Simulation summary

Rh1 Sb1 Th1 (space group P6_3mc, No. 186)
functional: DFT (r2SCAN)
formation energy from the elements: -1.1 eV atom⁻¹

Mo1 Na4 Rh6 Sb6 (space group Im-3m, No. 229)
functional: a learned potential, quasi-harmonic to first order, on a structure that the potential relaxed and DFT didn't
MLIP-predicted c-axis CTE at 300 K: 9.9 ×10⁻⁶ K⁻¹

Al1 Ge1 S3 (space group R-3, No. 148)
functional: r2SCAN+rVV10
magnetic moment per atom: 0.0 μ_B/atom

O4 Pd1 Pt1 Ra1 (space group Pnma, No. 62)
functional: DFT (r2SCAN)
cell volume per atom: 16 Å^3/atom

Cs1 F3 Pb1 (space group Ima2, No. 46)
functional: DFT-PBEsol
formation energy from the elements: -2.5 eV atom⁻¹

B2 Co3 Gd1 (space group P6/mmm, No. 191)
functional: a learned potential, Reuss's bound at 300 K, on a structure that the potential relaxed and DFT didn't
MLFF Reuss bound on the bulk modulus at T = 300 K: 190.5 GPa

C3 Ca2 Li2 O9 (space group R32, No. 155)
functional: DFT (r2SCAN)
formation energy from the elements: -2.2 eV atom⁻¹

Ca1 O6 Pb2 Te1 (space group P2_1/c, No. 14)
functional: DFT (r2SCAN)
ion-clamped dielectric constant (r²SCAN): 4.90

Be2 F5 Rb1 (space group R32, No. 155)
functional: DFT (r2SCAN)
high-frequency relative permittivity: 1.78
minimum optical phonon frequency at q = 0: -41 1/cm
ω_max(Γ) with LO–TO splitting: 1039 1/cm

Ca1 O3 Sn1 (space group R3c, No. 161)
functional: DFT (r2SCAN)
conduction-band density of states effective mass: 0.40 m_0
smallest principal value of the conduction-band effective mass tensor: 0.35 m_0
effective electron mass m_n* in the direction of largest mass: 0.44 m_0
vertical energy gap from the conduction band edge to the next band up: 3.43 eV
hole DOS mass: 5.18 m_0
effective hole mass m_h* along the direction of smallest mass: 2.22 m_0

low-BaSi2O5
functional: DFT (r2SCAN)
cell volume per atom: 15 Å^3/atom
observed: volume 15.05 Å³/atom (diffraction)

La1 Mg2 Sn2 (space group I4/mmm, No. 139)
functional: DFT (r2SCAN)
calculated energy gap: 0.0 eV

F7 K3 Si1 (space group P4/mbm, No. 127)
functional: r2SCAN+rVV10
magnetic moment per atom: 0.0 μ_B/atom

Hf2Nb3 (space group I4/mmm)
functional: DFT-PBE
cell volume per atom: 20 Å^3/atom

Sn5 Sr1 (space group P6/mmm, No. 191)
functional: DFT (r2SCAN)
cell volume per atom: 29 Å^3/atom

LiBi2Sb (space group P4/mmm)
functional: r2SCAN+rVV10, from the optical spectrum
free-carrier plasma frequency ω_p: 9.51 eV